Simulation summary

rock-salt TiN (Fm-3m, No. 225), -2.4% uniaxial strain along [111]
functional: TPSS
volume: 9.5 Å³ per atom
lab value: unstrained TiN (Fm-3m): volume = 9.51 Å³/atom (diffraction)

In3GaN4 (Pm)
functional: PBEsol
volume: 14.4 Å³ per atom